Computed values

Crystal, Symmetry, Theory, Formation energy [eV per atom], lab value
pyrochlore Re2Cd2O7, -, revTPSS, -1.29, -
3R-CuLaO2, -, r²SCAN+rVV10, -2.50, -
Heusler GaTiCo2, -, PBE0, -0.57, "formation enthalpy = -217 kJ/mol (give or take 0.027, at 298 K, by direct synthesis calorimetry)"
ThBa3Se7, "Imm2, orthorhombic", vdW-DF-cx, -1.69, -